Calculated properties

Within DFT (r2SCAN), GeSiO4 in P2 is found to have an E_form of -2.38 eV/atom. wurtzite AlN in P63mc was studied in r2SCAN+D4, where its E_form equals -1.69 eV/atom. As measured, it has a formation enthalpy of -318.6 kJ/mol, or -1.651 eV/atom (hexagonal). Within PBE+D3(BJ), In3GaSe2S2 in Pm is found to have an E_form of -0.55 eV/atom. Within vdW-DF-cx, LaIr2Si2 in I4/mmm (remark: doubtful: it includes the strain energy of another functional's geometry) is found to have an E_form of -1.04 eV/atom. silicon carbide in P6_3/mmc, hexagonal was studied in DFT (PBEsol), where its E_form equals 0.46 eV/atom. Experiment gives SiC (β, F-43m) a formation enthalpy of -65 kJ/mol (298.15 K). Ba3B6Ge2O16 in P-1, triclinic was studied in DFT (PBE) (remark: doubtful: it includes the strain energy of another functional's geometry), where its E_form equals -2.47 eV/atom. ZnMn2S4 in Fd-3m, cubic was studied in SevenNet-l3i5 (machine-learned potential), where its E_form equals -0.62 eV/atom. MgZnSiO4 in Imma, orthorhombic was studied in DFT (PBE), where its E_form equals -2.34 eV/atom. δ-titanium hydride in Fm-3m, cubic was studied in BLYP (remark: doubtful: it includes the strain energy of another functional's geometry), where its E_form equals -0.42 eV/atom. In experiments on it, the formation enthalpy is -144.4 kJ/mol (powder, experimental value quoted from a compilation). Within DFT (PBE), ordered Hf0.5Zr0.5S2 in Cmmm, orthorhombic is found to have an E_form of -1.47 eV/atom. YInAl2O6 in R3 was studied in RPBE (remark: doubtful: it includes the strain energy of another functional's geometry), where its E_form equals -2.44 eV/atom. Within DFT (r2SCAN), ordered PdGe0.5Si0.5 in Pmc2_1, orthorhombic (remark: doubtful: it includes the strain energy of another functional's geometry) is found to have an E_form of -0.45 eV/atom.